Calculated properties

Within LDA, ordered Mg3Ga0.5Al0.5 (P4/mmm) is found to have a bulk modulus B_0 of 51 GPa.
PtNi3S6 (R-3) (ordered, space group R-3, 50% unlike pairs) was studied in PBEsol, where its D(E) averaged from about 0.4 eV below to about 0.4 eV above E_F equals 0.547 states/eV per atom and its E − E(R3 ordering) equals -0.484 meV atom⁻¹.
Within r²SCAN+D3(BJ), TaPt2S2Se4 (P3m1) (uniaxial strain ε = +1% along [11-20]) is found to have a D(E) averaged from about 0.2 eV below to about 0.2 eV above E_F of 0.259 states/eV per atom, a strain energy E_s of 0.840 meV atom⁻¹ and an applied uniaxial stress (σ > 0 for tension) of 1.252 GPa.
Within r²SCAN+rVV10, Mg2Sn5ZnO8 (P4mm) is found to have a CBM effective mass of 0.47 mₑ.
LaTa2Ge2 (I4/mmm) (under biaxial strain of -1.5% in the (100) plane) was studied in r2SCAN, where its D(E) averaged from about 0.2 eV below to about 0.2 eV above E_F equals 0.297 states/eV per atom, its strain energy E_s equals 4.248 meV atom⁻¹ and its mean in-plane normal stress in the tension-positive convention equals -2.070 GPa.
Hf4CO (Cmmm) was studied in AM05, where its D(E) averaged from about 0.2 eV below to about 0.2 eV above E_F equals 0.450 states/eV per atom.
Ta2Fe3Al (P4/mmm) was studied in optB88-vdW (remark: doubtful: it includes the strain energy of another functional's geometry), where its heat of formation equals -0.3 eV atom⁻¹.
Within LDA, W2Re2Se5Te3 (P3m1) is found to have a computed band gap of 0.0 eV.
Ca3LaTe4 (Cmmm) was studied in PBEsol, where its D(E) averaged from about 0.2 eV below to about 0.2 eV above E_F equals 0.294 states/eV per atom.
Sb3AuO6 (P2/m) was studied in MACE-MPA-0 (machine-learned potential), where its volume per atom equals 16 Å³/atom.
Ni3P2 (P-4m2) (uniaxial strain ε = +2% along [100]) was studied in SevenNet-l3i5 (machine-learned potential), where its strain energy E_s equals 1.198 meV atom⁻¹ and its applied uniaxial stress (σ > 0 for tension) equals 1.615 GPa.
CdHg3Zn4Se8 (P3m1) (under biaxial strain of +0.8% in the (10-10) plane) was studied in HSE06, where its computed E_g^dir equals 0.636 eV, its strain energy E_s equals 0.935 meV atom⁻¹ and its mean in-plane normal stress in the tension-positive convention equals 0.714 GPa.
Co2GaGe (Fm-3m) was studied in WC, where its volume per atom equals 12 Å³/atom.
Within optB88-vdW, Ti3Pd5 (P4/mmm) (uniaxial strain ε = -2.4% along [100]) is found to have a computed band gap of 0.0 eV.
Within PBEsol, La2Ni3MnGe4 (P-4m2) is found to have a D(E) averaged from about 0.2 eV below to about 0.2 eV above E_F of 0.567 states/eV per atom, a Hill-averaged shear modulus G_H of 53.20 GPa, a VRH-averaged elastic modulus E of 138.3 GPa, an elastic tensor component C11 of 191.8 GPa, an elastic tensor component C12 of 57.30 GPa and an elastic tensor component C13 of 92.79 GPa.
SiP2 (Pa-3) (at the lattice parameters of GeP2) was studied in SevenNet-0 (machine-learned potential), where its Hill-averaged shear modulus G_H equals 31.91 GPa, its VRH-averaged elastic modulus E equals 79.99 GPa, its elastic tensor component C11 equals 88.33 GPa, its elastic tensor component C12 equals 36.94 GPa, its elastic tensor component C44 equals 36.88 GPa and its polycrystalline Poisson's ratio ν (Hill average) equals 0.253.
Within rVV10, CS2 (Pnma) is found to have a hole conductivity effective mass (directional harmonic mean) of 1.522 mₑ.
Cs2NiF4 (I4/mmm) was studied in PBEsol (remark: doubtful), where its CBM effective mass equals 4.18 mₑ.
PdNiSi (P4/nmm) was studied in TPSS (remark: doubtful: it includes the strain energy of another functional's geometry), where its heat of formation equals -0.7 eV atom⁻¹.
Within PBEsol, SrAu2P2 (I4/mmm) is found to have a volume per atom of 19 Å³/atom.
SrFe2O4 (Imma) was studied in r2SCAN, where its Hill-averaged shear modulus G_H equals 57.46 GPa, its VRH-averaged elastic modulus E equals 151.6 GPa, its largest local spin magnetic moment μ_spin equals 3.845 μB, its polycrystalline Poisson's ratio ν (Hill average) equals 0.320 and its longitudinal sound velocity v_l (polycrystalline) equals 6.632 km s⁻¹.
ordered SnSe0.5Te0.5 (Pmn2_1) was studied in r²SCAN+rVV10 (remark: doubtful: two programs disagree under rev-vdW-DF2), where its unit-cell edge length c equals 4.728 angstrom.
MgHCl (P6_3/mmc) (under biaxial strain of +1.5% in the (11-20) plane) was studied in GLLB-SC, where its hole conductivity effective mass (directional harmonic mean) equals 1.039 mₑ.
Within r2SCAN, arsenopyrite-type RhSb2 (uniaxial strain ε = -2.4% along [100]) is found to have a volume per atom of 22 Å³/atom. When unstrained RhSb2 (P21/c) is measured, the volume is 21.58 Å³/atom (diffraction).
Within BEEF-vdW, NiAs-type IrSn ((11-20) plane strained biaxially by +1.5%, remaining dimensions unchanged) is found to have a D(E) averaged from about 0.2 eV below to about 0.2 eV above E_F of 0.422 states/eV per atom, an avg. Fermi velocity v_F of 7.180 10⁵ m/s, a strain energy E_s of 8.949 meV atom⁻¹ and a mean in-plane normal stress in the tension-positive convention of 4.574 GPa.
Zr2MnPt9 (P4/mmm) was studied in PBEsol (remark: without LO-TO splitting), where its highest Γ-point phonon frequency equals 215 cm⁻¹.
Within r2SCAN, Hf6P2As (P-62m) is found to have a theoretical density of 12.21 g/cm³, an average nearest-neighbour interatomic distance of 2.713 angstrom, a cell parameter a of 7.120 angstrom, a unit-cell edge length c of 3.742 angstrom and a ⟨d⟩ from the P site to its 9 NNs of 2.790 angstrom.
CO2 (Cc) was studied in PBEsol, where its heat of formation equals -1.0 eV atom⁻¹.
TiPtSe4 (P2/m) was studied in r²SCAN+D3(BJ), where its heat of formation equals -0.8 eV atom⁻¹.
Within PBEsol, Mn3FeCoGe3 (P6_322) is found to have a volume per atom of 13 Å³/atom.
Within r2SCAN, Nb6WSi (Pm-3) (on the lattice of V6WSi) is found to have a polycrystalline Poisson's ratio ν (Hill average) of 0.355, a longitudinal sound velocity v_l (polycrystalline) of 7.441 km s⁻¹, an aggregate shear-wave velocity V_S of 3.525 km s⁻¹ and an elastic-constant Debye temperature T_D of 496.4 K.
TiZrTaSe6 (P3m1) ((0001) plane strained biaxially by +3%, remaining dimensions unchanged) was studied in rVV10, where its D(E) averaged from about 0.2 eV below to about 0.2 eV above E_F equals 0.462 states/eV per atom, its strain energy E_s equals 16.63 meV atom⁻¹ and its mean in-plane normal stress in the tension-positive convention equals 3.507 GPa.